First-principles data

As measured, unstrained MnPd5P (anti-CeCoIn5-type tetragonal, P4/mmm) has a saturation moment per atom of 0.5714 μB (powder, 2 K, isothermal magnetization). When MnPd5P (P4/mmm) (constrained to the MnNi5P lattice) is calculated with DFT (PBEsol), the magnetic moment is 0.60 μB per atom.
When CaScLiS3 (C2/m) is calculated with PET-MAD-S 1.6 (machine-learned potential), the shear modulus (Hill average) is 39.08 GPa, the Young's modulus (Hill average) is 97.30 GPa, the Poisson's ratio (Hill average) is 0.245, the longitudinal speed of sound in a polycrystal is 6.582 km/s, the transverse speed of sound in a polycrystal is 3.826 km/s and the elastic Debye temperature is 469.5 K.
When AlB3As2P2 (Fmm2) is calculated with r2SCAN meta-GGA, the volume is 14.7 Å³ per atom.
We ran r2SCAN meta-GGA on Mg4GeTe3S2 (Cm) and found that its volume is 23.8 Å³ per atom.
When Cd3Zn2S4Se (R3m) is calculated with WC (remark: doubtful: it includes the strain energy of another functional's geometry), the formation energy is -0.64 eV per atom.
We ran optB86b-vdW on Ce2FeCo3P4 (C222) (remark: doubtful: it includes the strain energy of another functional's geometry) and found that its energy of mixing from CeFe2P2 and CeCo2P2 in the I4/mmm structure is 13.68 meV/atom.
When AgCu2AsS4 (Pmn2_1) is calculated with HSE06 hybrid DFT, the highest zone-centre vibration of the computed cell is 401.1 cm⁻¹.
When IrCuZnSn (I-4m2) is calculated with r2SCAN meta-GGA, the calculated band gap is 0.00 eV.